First-principles data

1T-tin diselenide [P-3m1, No. 164], under +4.5% shear between [11-20] and [1-100] | HSE06+D3 | softest optical mode frequency at q = 0 (negative if unstable): 115.9 cm-1
chalcopyrite ZnSnP2 [I-42d], +0.8% biaxial strain in the (100) plane | DFT-PBEsol | softest optical mode frequency at q = 0 (negative if unstable): 80.29 cm-1 | average κL at 300 K: 37.61 W/m-K | lattice thermal conductivity perpendicular to the c axis at 300 K: 36.86 W/m-K | lattice thermal conductivity in the c direction at 300 K: 39.10 W/m-K | mean phonon thermal conductivity κph at 300 K, excluding phonon-isotope scattering: 43.21 W/m-K; vs measured: unstrained ZnSnP2 (I-42d): thermal conductivity = 4.2 W/(m K) (polycrystal, 300 K, flash thermal diffusivity)